Simulation summary

## C3H9ClPb (P21/m, No. 11), pressure: 4 GPa
PET-OMAD-S+D3(BJ) (machine-learned potential) results
V/N: 8.7 Å3/atom

## ScTi2VO6 (R3, No. 146), ordered, space group R3, 62% unlike pairs
DFT (PBEsol) results
remark: doubtful
V/N: 10.5 Å3/atom

## TaHf2Cr4Mo (Pmmm, No. 47)
MACE-MPA-0 (machine-learned potential) results
V/N: 15.5 Å3/atom

## rock-salt lanthanum phosphide (Fm-3m, No. 225)
MS-B86bl results
V/N: 27.9 Å3/atom
observed: volume 27.18 Å³/atom (diffraction)

## Si3C2Ge (C222), at 3 GPa
PET-OMAD-S (machine-learned potential) results
V/N: 13.0 Å3/atom

## Ru2NiSn3 (Cmmm)
vdW-DF-cx results
V/N: 19.0 Å3/atom

## HfHgGa2 (P4/mmm)
MACE-MPA-0 (machine-learned potential) results
V/N: 18.5 Å3/atom

## Hg6SSe2Te3 (Pmm2, No. 25)
PET-OMAD-S (machine-learned potential) results
V/N: 31.1 Å3/atom

## AgCu5 (R32, No. 155)
r²SCAN+rVV10 results
V/N: 12.3 Å3/atom

## VNi2Si (P21/m, No. 11), pressure: 20 GPa
MS2 results
V/N: 10.5 Å3/atom

## W2TiS5Te (Cm, No. 8), (001) in-plane biaxial strain of +0.5%
r²SCAN+D3(BJ) results
V/N: 19.9 Å3/atom

## Ta4CoP (P4/mcc)
optB88-vdW results
V/N: 15.7 Å3/atom

## La3TaS7 (Cmcm, No. 63)
PET-OMAD-S+D3(BJ) (machine-learned potential) results
V/N: 22.2 Å3/atom

## Ga4NP2As (P3m1, No. 156), ordered, space group P3m1, 20% unlike pairs
GFN1-xTB (tight binding) results
V/N: 20.6 Å3/atom

## Cu6SnWSe8 (F-43m, No. 216)
r2SCAN meta-GGA results
V/N: 22.5 Å3/atom

## SnHg2ZnTe4 (P-4m2, No. 115)
DFT (PBEsol) results
V/N: 34.9 Å3/atom

## LaAgSb (P63/mmc)
HSE06 hybrid DFT results
V/N: 27.1 Å3/atom

## Ga2Al4P5As (P3m1)
r2SCAN meta-GGA results
V/N: 20.8 Å3/atom

## Ga2TeSe (Ima2), +3% biaxial strain in the (001) plane
DFT (PBEsol) results
V/N: 25.1 Å3/atom

## SrIn2 (P6/mmm, No. 191)
PET-OMAD-S (machine-learned potential) results
V/N: 28.9 Å3/atom

## NbZrW2C4 (P2/m)
HISS results
V/N: 10.8 Å3/atom

## Fe2NiZnC (P4/mmm, No. 123), parallel spin configuration
DFT (PBEsol) results
V/N: 10.3 Å3/atom

## ZrTi2C3 (Immm, No. 71)
DFT (PBEsol) results
V/N: 10.9 Å3/atom

## RuCo4Al5 (P4/mmm)
HSE06 hybrid DFT results
V/N: 11.6 Å3/atom

## RuPd3 (Pm-3m, No. 221)
DFT (PBEsol) results
V/N: 14.2 Å3/atom

## Pb3Te2Br2 (C2/m, No. 12)
r2SCAN meta-GGA results
V/N: 38.3 Å3/atom

## Ba2SiTeSe3 (P21/m, No. 11)
SevenNet-l3i5+D3(BJ) (machine-learned potential) results
V/N: 31.2 Å3/atom

## BaCa5O6 (C2/m)
HSE06 hybrid DFT results
V/N: 15.1 Å3/atom

## SrIr4P3 (P4/mmm, No. 123)
MS-PBEl results
V/N: 16.9 Å3/atom

## Mn7Ni (Pmmm, No. 47), (001) in-plane biaxial strain of +3%
SevenNet-0 (machine-learned potential) results
V/N: 10.9 Å3/atom

## GaAl2BN4 (Imm2, No. 44)
r2SCAN meta-GGA results
V/N: 10.0 Å3/atom

## GaS (gallium(II) sulfide) (R-3m, No. 166), +1.2% uniaxial strain parallel to [11-20]
DFT-LDA results
V/N: 21.0 Å3/atom
observed: unstrained GaS (P63/mmc): volume 21.57 Å³/atom (diffraction)